DFT results

Formula & Symmetry & Case & Functional & Volume [Å³/atom] & lab value \\
\hline
CuAu-ordered AlGaN2 & P-4m2 & - & DFT (PBE) & 11.2 & - \\
Al2O6SrTi & R32 & - & rigid-ion Morse (force field) & 10.6 & - \\
Cd2IP & R3m & -1% equibiaxial strain in (0001) & PBE+D3 & 31.0 & - \\
hcp Ag & P63/mmc & - & BLYP & 19.2 & volume 17.81 Å³/atom (diffraction) \\
WMo & P2/m & +2% biaxial strain in the (001) plane & EAM (force field) & 16.2 & - \\
CW & P6_3/mmc & - & revPBE & 10.7 & CW (P-6m2): volume 10.38 Å³/atom (300 K, diffraction) \\
zinc-blende CdS & F-43m & - & DFT (PBE) & 26.5 & volume 24.81 Å³/atom (diffraction) \\
MgO3Zn2 & P6_3mc & at 12 GPa & DFT (PBEsol) & 11.0 & - \\